Calculated properties

At the PET-OMat-S (machine-learned potential) level, intermetallic FeCoPtNi (Pmmm) shows a G_VRH of 96.23 GPa, a VRH Young's modulus of 244.7 GPa, a ν_VRH of 0.271, a longitudinal sound velocity vl (polycrystalline) of 4.983 km/s, a transverse sound velocity vt of the polycrystalline aggregate of 2.792 km/s and an elastic-constant Debye temperature TD of 399.8 K.
According to PET-OMat-S (machine-learned potential), NiIn2O4 (Fd-3m) has a G_VRH of 26.74 GPa, a VRH Young's modulus of 75.32 GPa, a single-crystal elastic constant C11 of 143.8 GPa, a single-crystal elastic constant C12 of 133.2 GPa, a single-crystal elastic constant C44 of 65.75 GPa and a ν_VRH of 0.408.
At the SevenNet-l3i5 (machine-learned potential) level, 3C-SiC (F-43m) shows a G_VRH of 124.8 GPa, a VRH Young's modulus of 309.1 GPa, a single-crystal elastic constant C11 of 296.2 GPa, a single-crystal elastic constant C12 of 146.6 GPa, a single-crystal elastic constant C44 of 176.0 GPa and a ν_VRH of 0.238. In experiments on it, the shear modulus is 168 GPa (β, ZnS type), the Young's modulus is 470 GPa (sphalerite), the C11 is 399 GPa (3C, Brillouin spectroscopy), the C12 is 142 GPa (cubic), the C44 is 256 GPa (cubic) and the Poisson's ratio is 0.17 (β).
At the MACE-MPA-0 (machine-learned potential) level, titanium tungsten carbide (TiWC) (P3m1) shows a G_VRH of 110.9 GPa, a VRH Young's modulus of 291.5 GPa, a single-crystal elastic constant C11 of 450.1 GPa, a single-crystal elastic constant C12 of 182.2 GPa, a single-crystal elastic constant C13 of 152.3 GPa and a single-crystal elastic constant C33 of 487.0 GPa.
According to MACE-MPA-0 (machine-learned potential), GeSi4C4Sn (P3m1) (remark: doubtful: it relaxed to a cell whose proportions differ from the given one's by over 8%) has a G_VRH of 53.49 GPa, a VRH Young's modulus of 141.0 GPa, a single-crystal elastic constant C11 of 236.3 GPa, a single-crystal elastic constant C12 of 78.42 GPa, a single-crystal elastic constant C13 of 97.26 GPa and a single-crystal elastic constant C33 of 159.4 GPa.
According to PET-OMat-S (machine-learned potential), intermetallic ErYAgCd (F-43m) has a G_VRH of 26.08 GPa, a VRH Young's modulus of 68.38 GPa, a single-crystal elastic constant C11 of 84.64 GPa, a single-crystal elastic constant C12 of 48.19 GPa, a single-crystal elastic constant C44 of 33.15 GPa and a ν_VRH of 0.311.
According to GFN1-xTB (tight binding), Al3PAs2 (Imm2) has a G_VRH of 31.73 GPa, a VRH Young's modulus of 82.45 GPa, a ν_VRH of 0.299, a HV (empirical estimate) of 4.792 GPa, a longitudinal sound velocity vl (polycrystalline) of 5.732 km/s and a transverse sound velocity vt of the polycrystalline aggregate of 3.069 km/s.
At the rev-vdW-DF2 level, GePbC2 (P-6m2) (remark: doubtful) shows a G_VRH of 32.23 GPa, a VRH Young's modulus of 82.00 GPa, a single-crystal elastic constant C11 of 268.6 GPa, a single-crystal elastic constant C12 of 128.9 GPa, a single-crystal elastic constant C13 of 11.48 GPa and a single-crystal elastic constant C33 of 24.65 GPa.
At the PET-OMat-S (machine-learned potential) level, PtCoAl (P3m1) shows a G_VRH of 67.65 GPa, a VRH Young's modulus of 178.5 GPa, a single-crystal elastic constant C11 of 253.4 GPa, a single-crystal elastic constant C12 of 121.4 GPa, a single-crystal elastic constant C13 of 100.1 GPa and a single-crystal elastic constant C33 of 338.7 GPa.
According to PET-OMAD-S (machine-learned potential), MgSnSSe (R3m) has a G_VRH of 30.71 GPa, a VRH Young's modulus of 78.95 GPa, a single-crystal elastic constant C11 of 96.53 GPa, a single-crystal elastic constant C12 of 39.85 GPa, a single-crystal elastic constant C13 of 45.57 GPa and a single-crystal elastic constant C33 of 96.53 GPa.
At the SevenNet-0 (machine-learned potential) level, intermetallic MnCoNi4Al4 (P4mm) shows a G_VRH of 36.32 GPa, a VRH Young's modulus of 100.5 GPa, a single-crystal elastic constant C11 of 166.3 GPa, a single-crystal elastic constant C12 of 139.7 GPa, a single-crystal elastic constant C13 of 133.4 GPa and a single-crystal elastic constant C33 of 150.8 GPa.
According to PET-OMAD-S (machine-learned potential), wurtzite cadmium(II) selenide (P63mc) has a G_VRH of 14.21 GPa, a VRH Young's modulus of 39.02 GPa, a single-crystal elastic constant C11 of 70.71 GPa, a single-crystal elastic constant C12 of 44.68 GPa, a single-crystal elastic constant C13 of 37.22 GPa and a single-crystal elastic constant C33 of 82.03 GPa. Experiment gives it a shear modulus of 15.3 GPa, a Young's modulus of 50 GPa, a C11 of 74.1 GPa (hexagonal, single crystal, constant electric field), a C12 of 45.16 GPa (hexagonal, single crystal, 298 K), a C13 of 39.26 GPa (single crystal, 300 K) and a C33 of 83.6 GPa (single crystal, 298 K).
At the PBE+D4 level, In3PAsSb (Cm) shows a G_VRH of 24.64 GPa, a VRH Young's modulus of 63.90 GPa, a ν_VRH of 0.296, a HV (empirical estimate) of 3.721 GPa, a longitudinal sound velocity vl (polycrystalline) of 3.997 km/s and a transverse sound velocity vt of the polycrystalline aggregate of 2.150 km/s.
According to DFT (LDA), ruthenium iron sulfide (RuFeS4) (P2/m) has a G_VRH of 129.2 GPa, a VRH Young's modulus of 314.8 GPa, a ν_VRH of 0.218, a longitudinal sound velocity vl (polycrystalline) of 7.907 km/s and a transverse sound velocity vt of the polycrystalline aggregate of 4.748 km/s.
At the PET-OMat-S (machine-learned potential) level, H-phase Ti2AlN shows a G_VRH of 107.9 GPa, a VRH Young's modulus of 259.2 GPa, a single-crystal elastic constant C11 of 272.2 GPa, a single-crystal elastic constant C12 of 63.54 GPa, a single-crystal elastic constant C13 of 86.59 GPa and a single-crystal elastic constant C33 of 287.0 GPa. In experiments on Ti2AlN (P63/mmc), the shear modulus is 120 GPa (211 MAX phase) and the Young's modulus is 277 GPa (ultrasonic pulse echo).
At the DFT-PBE level, NaLaHf2O6 (Cmmm) shows a G_VRH of 93.35 GPa, a VRH Young's modulus of 231.9 GPa, a ν_VRH of 0.242, a longitudinal sound velocity vl (polycrystalline) of 6.064 km/s and a transverse sound velocity vt of the polycrystalline aggregate of 3.537 km/s.
At the PET-OMat-S (machine-learned potential) level, intermetallic Fe2CoPt (Pmmm) (remark: doubtful: it relaxed to a cell whose proportions differ from the given one's by over 8%) shows a G_VRH of 55.41 GPa, a VRH Young's modulus of 151.1 GPa, a ν_VRH of 0.363, a longitudinal sound velocity vl (polycrystalline) of 4.658 km/s, a transverse sound velocity vt of the polycrystalline aggregate of 2.157 km/s and an elastic-constant Debye temperature TD of 309.6 K.
At the PET-MAD-S 1.6 (machine-learned potential) level, In3GaSb2As2 (Pmm2) shows a G_VRH of 25.31 GPa, a VRH Young's modulus of 64.96 GPa, a ν_VRH of 0.283, a HV (empirical estimate) of 3.822 GPa, a longitudinal sound velocity vl (polycrystalline) of 3.876 km/s and a transverse sound velocity vt of the polycrystalline aggregate of 2.131 km/s.
According to DFT-r2SCAN, InN (F-43m) has a G_VRH of 55.17 GPa, a VRH Young's modulus of 146.1 GPa, a single-crystal elastic constant C11 of 177.6 GPa, a single-crystal elastic constant C12 of 119.4 GPa, a single-crystal elastic constant C44 of 84.56 GPa and a ν_VRH of 0.325.
At the MACE-MPA-0 (machine-learned potential) level, CsCl-type MgRh shows a G_VRH of 57.23 GPa, a VRH Young's modulus of 145.7 GPa, a single-crystal elastic constant C11 of 162.8 GPa, a single-crystal elastic constant C12 of 78.62 GPa and a single-crystal elastic constant C44 of 70.28 GPa.
According to MACE-MPA-0 (machine-learned potential), ordered Mg0.8Zn0.2S (I4/m) has a G_VRH of 46.26 GPa, a VRH Young's modulus of 114.6 GPa, a single-crystal elastic constant C11 of 130.0 GPa, a single-crystal elastic constant C12 of 42.90 GPa, a single-crystal elastic constant C13 of 45.59 GPa and a single-crystal elastic constant C33 of 128.6 GPa.
According to DFT-PBE, laurite (ruthenium(IV) sulfide) has a G_VRH of 122.2 GPa, a VRH Young's modulus of 296.9 GPa, a single-crystal elastic constant C11 of 403.4 GPa, a single-crystal elastic constant C12 of 58.28 GPa and a single-crystal elastic constant C44 of 96.74 GPa.
According to r2SCAN+rVV10, ordered In0.75Ga0.25Sb (P-43m) has a G_VRH of 23.68 GPa, a VRH Young's modulus of 60.77 GPa, a single-crystal elastic constant C11 of 68.55 GPa, a single-crystal elastic constant C12 of 35.74 GPa, a single-crystal elastic constant C44 of 30.29 GPa and a ν_VRH of 0.283.
At the SevenNet-0 (machine-learned potential) level, Co (cobalt metal) (Im-3m) (remark: doubtful: the cell is unstable against strain in DFT) shows a G_VRH of 40.53 GPa, a VRH Young's modulus of 104.7 GPa, a single-crystal elastic constant C11 of 86.08 GPa, a single-crystal elastic constant C12 of 82.38 GPa, a single-crystal elastic constant C44 of 126.3 GPa and a ν_VRH of 0.291. When Co (P63/mmc) is measured, the shear modulus is 77 GPa (polycrystal, 298 K). When Co (fcc + hcp) is measured, the Poisson's ratio is 0.32 (polycrystal, cast, mixed 33% fcc and 67% hcp). When Co (hcp, P63/mmc) is measured, the Young's modulus is 211 GPa.